DFT results

CaMnO2 in C2/c, #15; r2SCAN+U; V/N 12.3 Å^3/atom
scandium carbodiimide in R-3c, #167; r2SCAN meta-GGA; V/N 13.5 Å^3/atom
Ti4Mo2Mn7 in R-3m, #166, no spin; r2SCAN meta-GGA; V/N 13.0 Å^3/atom
Ti3NbCo8Al4 in Pm-3m, #221; GGA-PBEsol; V/N 12.2 Å^3/atom
Sr9La6Al6Re2Tc2O35 in C2/m, #12; r2SCAN meta-GGA; V/N 12.5 Å^3/atom
SrVO3F in Pm; r2SCAN meta-GGA; V/N 15.1 Å^3/atom
CuAuGe in Cmcm, #63; r2SCAN meta-GGA; V/N 15.6 Å^3/atom
MoMn5C3 in Cm, #8; GGA-PBEsol; V/N 9.8 Å^3/atom
Co2O(SO4) in C2/m, #12; r2SCAN meta-GGA; V/N 11.1 Å^3/atom
Zn2SiO3Se in Pbcm, #57; r2SCAN+rVV10; V/N 15.2 Å^3/atom
LuMgTiH7 in P-1, #2; r2SCAN+rVV10; V/N 8.2 Å^3/atom
Pt2ZnIn in I4/mmm; r2SCAN+rVV10; V/N 15.7 Å^3/atom
scandia in R-3c, #167, no spin; r2SCAN+rVV10; V/N 11.6 Å^3/atom; vs experiment: Sc2O3 (Ia-3): volume 11.96 Å³/atom (diffraction)
Sc7Pd3H8 in P4/mmm, #123; r2SCAN meta-GGA; V/N 11.9 Å^3/atom
Li2BON in Pmmn, #59; r2SCAN meta-GGA; V/N 8.7 Å^3/atom
AlMo3O6 in R32, #155; r2SCAN meta-GGA; V/N 10.6 Å^3/atom
Yb2MoN4 in Pnma, #62; r2SCAN meta-GGA; V/N 13.2 Å^3/atom
Cu2ZnI4 in I-42m, #121; r2SCAN meta-GGA; V/N 31.4 Å^3/atom
double perovskite Ba2CaIrO6; r2SCAN meta-GGA; V/N 14.7 Å^3/atom; vs experiment: volume 14.63 Å³/atom (298 K, diffraction)
Sr2CoO3Cl in Cmme, #67; r2SCAN+U+rVV10; V/N 15.4 Å^3/atom; vs experiment: Sr2CoO3Cl (P4/nmm): volume 15.22 Å³/atom (diffraction)
Ir3Cu5 in P4/mmm, #123; r2SCAN meta-GGA; V/N 12.6 Å^3/atom
TiWO5 in Cc, #9; r2SCAN+rVV10; V/N 11.2 Å^3/atom
LaYIrO5 in C2/m; r2SCAN meta-GGA; V/N 14.1 Å^3/atom
BiB4N4 in R-3m, #166; vdW-DF3-opt2; V/N 14.0 Å^3/atom
NbNi3Se5 in Pnma, #62; r2SCAN+rVV10; V/N 17.5 Å^3/atom
TlNbF6 in Fm-3m, #225; r2SCAN meta-GGA; V/N 26.1 Å^3/atom
Ni6Ir in I4/mmm, #139; r2SCAN meta-GGA; V/N 11.2 Å^3/atom
TiSnSi in P4/nmm, #129; r2SCAN meta-GGA; V/N 18.2 Å^3/atom
Co2SnO5 in P21/c, #14, no spin; r2SCAN+U+rVV10; V/N 9.7 Å^3/atom
MgCuAl4 in Cmcm, #63; r2SCAN meta-GGA; V/N 16.7 Å^3/atom
AlGe in P-3m1, #164; r2SCAN meta-GGA; V/N 24.0 Å^3/atom
CaCuP4O12 in C2/c; r2SCAN meta-GGA; V/N 12.7 Å^3/atom